Computed values

Compound & Symmetry & Method & Atomic volume [Å3/atom] & experiment \\
\hline
SrAs2P & C2/m & r²SCAN & 24 & - \\
SnVO4 & #12 & r²SCAN & 12 & - \\
ottemannite Sn2S3 & - & HSE06+D3 & 22 & volume 23.28 Å³/atom (diffraction) \\
Ga2SnTe & #122 & HSE & 30 & - \\
Ti5Ir & #65 & r²SCAN & 16 & - \\
CaGa2O4 & #11 & r²SCAN & 11 & CaGa2O4 (P21/c): volume 13.29 Å³/atom (diffraction) \\
Sc2ZrAg & Fm-3m & r²SCAN & 22 & - \\
CsHoO2 & #194 & r²SCAN & 18 & - \\
W5N6 & #193 & r²SCAN & 11 & - \\
TmMoO4 & I41/amd & r²SCAN & 14 & - \\
V8Be & #139 & r²SCAN & 13 & - \\
Nd4ZnTe3 & #221 & r2SCAN+rVV10 & 31 & - \\
Ti2CF & R-3m & r²SCAN & 11 & - \\
TlBSe3 & #9 & r2SCAN+rVV10 & 24 & volume 24.00 Å³/atom (diffraction) \\
ZrMn4Ga4Al4 & I4/mmm & r²SCAN & 15 & - \\
Sc4IrIn3 & P4/mmm & r²SCAN & 21 & - \\
Ca2La2In2N & #139 & HSE & 30 & - \\
PrCu4Al & #65 & r²SCAN & 16 & - \\
Na4SnO3 & Cc & HSEsol & 16 & - \\
TbCu2In & #225 & GGA-PBEsol & 17 & volume 18.10 Å³/atom (diffraction) \\
ABW-type CsFeSiO4 & - & r²SCAN & 17 & - \\
Li2HgSiTe4 & I-42m & HSE & 30 & - \\
Ni3AlO6 & #11 & r²SCAN & 10 & - \\
SnF4 & #139 & optB86b-vdW & 13 & volume 13.01 Å³/atom (diffraction) \\
TlGaSe2 & I4/mcm & r²SCAN & 27 & volume 26.01 Å³/atom (diffraction) \\
Cs3SbS3 & P213 & r2SCAN+rVV10 & 38 & - \\
MnGa2S4 & I-4 & r²SCAN & 22 & MnGa2S4 (C2/c): volume 20.77 Å³/atom (diffraction) \\
Mo4O11 & #26 & r2SCAN+U & 16 & Mo4O11 (Pna21): volume 15.03 Å³/atom (diffraction) \\
KY(TeO3)2 & #62 & r²SCAN & 18 & volume 17.39 Å³/atom (298 K, diffraction) \\
Ni3Pd4 & #12 & r²SCAN & 13 & - \\
MgHgTe2 & #160 & r²SCAN & 35 & - \\
TbScS3 & #62 & r²SCAN & 21 & - \\